First-principles data

- CuFeF6 in P21/m: DFT (r2SCAN) computed electronic band gap 1.15 eV
- BaAcScHfO6 in P21: DFT (r2SCAN) formation energy per atom -3.73 eV per atom
- Cs2KAuSe2 in Ibam: DFT (PBEsol) mean atomic volume 35.5 Å^3/atom
- PoSr2Te4 in Cmmm, #65: r2SCAN+rVV10 formation energy per atom -1.11 eV per atom
- VRh in P4/mmm: DFT (PBE) mean atomic volume 13.7 Å^3/atom [measured: volume = 13.58 Å³/atom (diffraction)]
- Br7SSc3 in P3m1, #156: r2SCAN+rVV10 computed electronic band gap 2.80 eV
- Li3PS4 in P6_3mc, #186: DFT (r2SCAN) ρ_calc 1.89 g/cm3, atomisation energy per atom 3.55 eV per atom
- La2CuSnO6 in P21/c: r2SCAN+rVV10 formation energy per atom -2.68 eV per atom